ordered Cs0.5RbNa1.5P (No. 156) by LAK → ΔEf -0.3 eV per atom
Ba2TiMoO6 (barium titanium molybdenum oxide) (No. 139) by r²SCAN+U → maximum atomic magnetic moment μ_max 1.05 Bohr magnetons, volume magnetization μ0M 0.00 T, magnetic energy difference ΔE = E_other − EFM (lowest-energy other order) -65 meV per magnetic atom
Hg3(AsO4)Cl (P213) by HSE06 hybrid DFT → calculated min. direct gap 3.46 eV
LiV4O4F (P21/m) by r²SCAN+rVV10 → ρ 5.16 g/cm3, cohesive energy per atom 5.79 eV per atom
lithium iodate (No. 148) by r²SCAN+rVV10 → magnetic moment per atom 0.0 μB per atom
PbLuCuSe3 (Cmcm) by rev-vdW-DF2 → ΔEf -1.0 eV per atom
ordered Ba0.5Ca0.5Cl2 (No. 11) by r²SCAN+rVV10 → ρ 3.36 g/cm3, energy relative to the most stable decomposition products 29 meV atom⁻¹, cohesive energy per atom 4.50 eV per atom
Ce2RhIn8 intermetallic (No. 123) by DFT (PBE) → ΔEf -0.4 eV per atom
Rb2MnBr5 (rubidium manganese bromide) (No. 123) by r²SCAN+rVV10 → ρ 3.77 g/cm3, energy relative to the most stable decomposition products 22 meV atom⁻¹, cohesive energy per atom 3.06 eV per atom
cesium hexafluorocobaltate(IV) (No. 225) by r2SCAN meta-GGA → maximum atomic magnetic moment μ_max 0.83 Bohr magnetons, volume magnetization μ0M 0.07 T, magnetic energy difference ΔE = E_other − EFM (lowest-energy other order) 4 meV per magnetic atom
CoPtO4 (cobalt platinum oxide) (No. 10) by r2SCAN meta-GGA → cell volume per atom 10 Å³/atom
PtSbF8 (P-1) by r2SCAN meta-GGA → ρ 5.28 g/cm3, energy relative to the most stable decomposition products 56 meV atom⁻¹, cohesive energy per atom 3.45 eV per atom
InTi6S8 (indium titanium sulfide) (No. 174) by r2SCAN meta-GGA → magnetic moment per atom 0.0 μB per atom
Sr3MoO6 (R-3) by DFT (PBEsol) → ΔEf -2.7 eV per atom
LiCrF4 (lithium chromium fluoride) (No. 143) by r2SCAN meta-GGA (remark: the magnetic order is undecided) → magnetic moment per atom 0.2 μB per atom
Cr2MnSb3 (chromium manganese antimonide) (No. 193) by r2SCAN meta-GGA → ρ 6.77 g/cm3, energy relative to the most stable decomposition products 19 meV atom⁻¹, cohesive energy per atom 3.13 eV per atom, density of states at the Fermi level 0.35 per eV per atom
Lu2S3 (Pnma) by DFT (PBE) → ρ 7.22 g/cm3, energy relative to the most stable decomposition products 57 meV atom⁻¹, cohesive energy per atom 5.48 eV per atom [measured: Lu2S3 (rhombohedral, R-3c): density = 6.26 g/cm³ (298 K)]
bismuth (No. 140) by r²SCAN+rVV10 → cell volume per atom 32 Å³/atom [measured: Bi (R-3m): volume = 35.39 Å³/atom (diffraction)]
Sr2CaBr6 (strontium calcium bromide) (No. 62) by r²SCAN+rVV10 → cell volume per atom 33 Å³/atom
MgCd2WO6 (magnesium cadmium tungsten oxide) (No. 146) by the Bethe-Salpeter equation (on r²SCAN's bands) → lowest singlet exciton binding energy from the Bethe–Salpeter equation 0.937 eV, E(first bright exciton) − E(S1) 250 meV, first bright exciton's total oscillator strength 1.03 per nm³, first bright exciton's oscillator strength in its most strongly absorbed polarisation 1.5 per nm³, singlet–triplet energy gap ΔEST 249.1 meV
iodine pentoxide (No. 4) by r²SCAN+D4 → cell volume per atom 16 Å³/atom
nickel diphosphide (No. 62) by r2SCAN meta-GGA → ΔEf -0.4 eV per atom [measured: NiP2 (C2/c): formation enthalpy = -129.3 kJ/mol (298 K, relative to white phosphorus)]
Na3GaGeO5 (No. 14) by r²SCANh → calculated band-gap energy 4.2 eV
Zr5Nb7N3 (zirconium niobium nitride) (No. 123) by r2SCAN meta-GGA → magnetic moment per atom 0.0 μB per atom
silver chromium diselenide (No. 160) by spin-polarised G₀W₀@HSE06 → onset of empty d states above EC in HSE06-based G0W0 0.00 eV
ordered MnNiGe0.5Si0.5 (No. 26) by r2SCAN meta-GGA → maximum atomic magnetic moment μ_max 3.34 Bohr magnetons, volume magnetization μ0M 0.98 T, magnitude of the spin polarization at the Fermi level 28 %, magnetic energy difference ΔE = E_other − EFM (lowest-energy other order) 39 meV per magnetic atom
KCuI4 (potassium copper iodide) (No. 63) by HSE06 hybrid DFT → calculated min. direct gap 1.96 eV
V2Ni7Si (vanadium nickel silicide) (No. 12) by DFT (PBE) → magnetic moment per atom 0.0 μB per atom
Li2BaF4 (lithium barium fluoride) (No. 3), gap: HSE06 by the Bethe-Salpeter equation (on r²SCAN's bands, from HSE06's gap) → optical gap (first bright exciton, based on the HSE06 fundamental gap) 8.40 eV
Mn(BF4)F2 (No. 4) by r²SCAN+U+rVV10 → calculated min. direct gap 1.76 eV
Ba4Fe3ZrO12 (barium iron zirconium oxide) (No. 204) by r2SCAN meta-GGA → magnetic moment per atom 0.6 μB per atom
LiLa2DyS5 (lithium lanthanum dysprosium sulfide) (No. 36) by DFT (PBE) (remark: 4f moments left out) → magnetic moment per atom 0.0 μB per atom